First-principles data

Ti$_{5}$Ru$_{6}$Al (space group Immm) by MACE-MPA-0 (machine-learned potential) → volume per atom 14.4 A^3/atom
CuS2C2O6H6 (space group P-1) by r2SCAN+D3(BJ) → volume per atom 11.1 A^3/atom
La$_{6}$InSn$_{2}$ (space group P$\bar{6}$2m) by PBEsol → volume per atom 32.0 A^3/atom
ZnSnP$_{14}$ (space group Pnma), -3% uniaxial strain along [010] by HSE06 → volume per atom 20.9 A^3/atom
NiPdAu$_{2}$In (space group P3m1) by PET-OMat-S (machine-learned potential) → volume per atom 18.2 A^3/atom
Ti2ZrRuN4 (space group P-6m2) by r²SCAN → volume per atom 10.5 A^3/atom
Sc$_{4}$Sb$_{2}$PSe (space group P4/mmm) by HSE06 → volume per atom 22.4 A^3/atom
Li2AgF3 (space group P-3m1), at 3 GPa by r²SCAN → volume per atom 9.5 A^3/atom
Fe2CoPd (space group I4/mmm) by PET-OMat-S (machine-learned potential) → volume per atom 12.7 A^3/atom
Nb$_{4}$AlC$_{2}$ (space group R$\bar{3}$m) by r²SCAN → volume per atom 14.5 A^3/atom
CsTlTaCl6 (space group P3m1), +3% biaxial strain in the (0001) plane by r²SCAN → volume per atom 30.5 A^3/atom
CsReF6 (space group R-3) by r²SCAN → volume per atom 18.4 A^3/atom; vs measured: volume 18.11 Å³/atom (diffraction)
IrSn$_{4}$ (space group P3$_{1}$21) by HSE06 → volume per atom 23.1 A^3/atom; vs measured: IrSn4 (I41/acd): volume 22.66 Å³/atom (diffraction)
C$_{4}$H$_{5}$Br$_{3}$O$_{3}$ (space group P$\bar{1}$), at 6 GPa by r2SCAN+D3(BJ) → volume per atom 10.7 A^3/atom
FePd3Ni4 (space group I4/mmm) by r²SCAN → volume per atom 12.5 A^3/atom
SiAs$_{2}$O$_{7}$ (space group P6$_{3}$/m) by PBEsol → volume per atom 13.0 A^3/atom
β-tungsten, -0.5% uniaxial strain along [110] by spline MEAM (force field) → volume per atom 15.9 A^3/atom; vs measured: unstrained W (Pm-3n): volume 16.42 Å³/atom (diffraction)
ordered Cd$_{0.5}$Hg$_{0.5}$Se$_{0.25}$Te$_{0.75}$ (space group P3m1) by r²SCAN → volume per atom 34.0 A^3/atom
scheelite-type strontium tungstate, +3% uniaxial strain along [110] by PET-OMat-S (machine-learned potential) → volume per atom 15.5 A^3/atom
ordered Cs$_{0.5}$K$_{0.5}$TlPb (space group P4mm) by r²SCAN → volume per atom 40.0 A^3/atom
iridium diboride (IrB$_{2}$) (space group Pmmn) by optPBE-vdW → volume per atom 9.8 A^3/atom
Pb$_{2}$Sn$_{4}$BeCdTe$_{8}$ (space group Fmmm) by r²SCAN → volume per atom 31.2 A^3/atom
AgCu2SnSe4 (space group I-42m) by SevenNet-l3i5 (machine-learned potential) → volume per atom 24.8 A^3/atom
La$_{2}$Ru$_{4}$GeSb$_{3}$ (space group P$\bar{4}$m2) by r²SCAN → volume per atom 21.0 A^3/atom
Dy2SbO2 (space group I4/mmm) by MACE-MPA-0 (machine-learned potential) → volume per atom 19.8 A^3/atom
dizirconium silicide (Zr$_{2}$Si) (space group P$\bar{6}$2m) by PET-MAD-S 1.6 (machine-learned potential) → volume per atom 19.9 A^3/atom; vs measured: Zr2Si (I4/mcm): volume 19.29 Å³/atom (diffraction)
LaZn2In (space group Pmma) by r²SCAN → volume per atom 22.3 A^3/atom
HgBi$_{2}$ (space group P$\bar{3}$m1) by HSE06 (remark: doubtful: it relaxed to a cell whose proportions differ from the given one's by over 8%) → volume per atom 34.4 A^3/atom
ZnSiPAs (space group Cc) by PBEsol → volume per atom 20.0 A^3/atom
Ti3RuCoCu (space group I4/mmm), +1.5% biaxial strain in the (001) plane by PET-OMat-S (machine-learned potential) → volume per atom 14.3 A^3/atom
LiLu$_{2}$NbO$_{6}$ (space group P2$_{1}$/c) by r2SCAN+SOC → volume per atom 11.6 A^3/atom
MgCuSTe (space group P4/mmm), at 3 GPa by PET-OMat-S (machine-learned potential) → volume per atom 19.3 A^3/atom